Calculated properties

| formula | symmetry | system | theory | remark | result | observed |
|---|---|---|---|---|---|---|
| Na3MnH6 | R-3, No. 148 | -2.4% biaxial strain in the (11-20) plane | HSEsol | - | net magnetic moment μ 0.20 μB/atom | - |
| Sr3SSe2 | P-3m1, No. 164 | at 2 GPa | r²SCAN | - | volumetric strain -3.813 % | - |
| Al5NAs3Sb | Cm, No. 8 | - | r²SCAN | - | unit-cell edge length a 20.42 Å; unit cell dimension b 3.891 Å; unit cell dimension c 5.429 Å; ρ 3.955 g/cm3; average nearest-neighbor distance 2.263 Å; angle β between the conventional lattice vectors a and c 105.3 deg | - |
| monoclinic Cu2SiS3 | Cc | +3% biaxial strain in the (001) plane, other dimensions held | r²SCAN | without LO-TO splitting | highest optical phonon frequency at Γ 520 1/cm | - |
| zinc-blende aluminum phosphide | F-43m, No. 216 | -3% biaxial strain in the (111) plane | r²SCAN | - | softest optical mode frequency at q = 0 (negative if unstable) 457.6 1/cm; average high-frequency dielectric constant 7.338; Tr(κ_L)/3 at 300 K 108.2 W/(m·K); phonon thermal conductivity perpendicular to the c-axis at 300 K 107.9 W/(m·K); κ_ph ∥ c at 300 K 108.7 W/(m·K); average κ_L at 300 K (isotopically pure) 108.2 W/(m·K) | unstrained AlP (F-43m): thermal conductivity = 0.9 W/(cm K), or 90 W/(m K) (300 K); unstrained AlP (cubic, F-43m): electronic permittivity = 7.6; unstrained AlP (zincblende, F-43m): thermal conductivity = 0.9 W/(cm K), thermal conductivity = 90 W/(m K) (298 K) |
| B2 LiPd | - | +2% biaxial strain in the (111) plane | GGA-PBEsol | without LO-TO splitting | highest optical phonon frequency at Γ 408 1/cm | - |
| molybdenum monoarsenide | P4/nmm, No. 129 | - | HISS | - | near-Fermi-level density of states (DOS, window half-width ≈ 0.2 eV) 0.360 states/eV per atom; average Fermi velocity 7.102 10⁵ m/s | - |
| Heusler HfNi2Ga | - | - | GGA-PBEsol | - | near-Fermi-level density of states (DOS, window half-width ≈ 0.2 eV) 0.699 states/eV per atom; average Fermi velocity 3.602 10⁵ m/s; directionally averaged bare plasma frequency 4.393 eV; (ρλ)_avg over directions 9.892 10⁻¹⁶ Ω m² | - |
| Ti2MoGe2 | C2/m, No. 12 | - | r²SCAN | - | volume 16.3 Å^3/atom | - |
| copper aluminum diselenide | P4_2/m, No. 84 | - | GGA-PBEsol | - | E_form -0.47 eV/atom | - |
| lithium niobate-type magnesium titanate | - | - | GGA-PBEsol | - | bulk modulus K 173 GPa | MgTiO3 (R-3): bulk modulus = 161 GPa (single crystal, high-pressure single-crystal X-ray diffraction) |
| ZrTiHf2O8 | C222, No. 21 | - | r²SCAN | - | ρ 6.427 g/cm3; average nearest-neighbor distance 2.007 Å; unit-cell edge length a 5.571 Å; unit cell dimension b 10.37 Å; unit cell dimension c 5.581 Å; avg. NN distance at the Hf site (6 neighbors) 2.075 Å | - |
| B19 NbPt | - | - | r²SCAN | - | volume 16.2 Å^3/atom | - |
| HfTaVC2 | C2, No. 5 | - | r²SCAN | - | near-Fermi-level density of states (DOS, window half-width ≈ 0.4 eV) 0.346 states/eV per atom; maximum phonon frequency at Γ (simulation cell) 822.7 1/cm; excess enthalpy over a mechanical mixture of Immm HfV2C2 and Immm HfTa2C2 35.69 meV per atom | - |
| LiCd2GaTe4 | I-42m, No. 121 | at 3 GPa | GGA-PBEsol | - | ε(0) 10.5 | - |
| NaLi2Tl2Br5 | Cm, No. 8 | - | PET-MAD-S 1.6 (machine-learned potential) | doubtful: the cell and its end members may not have kept one structure | excess enthalpy over a mechanical mixture of C2/m Na3Tl2Br5 and C2/m Li3Tl2Br5 14.29 meV per atom | - |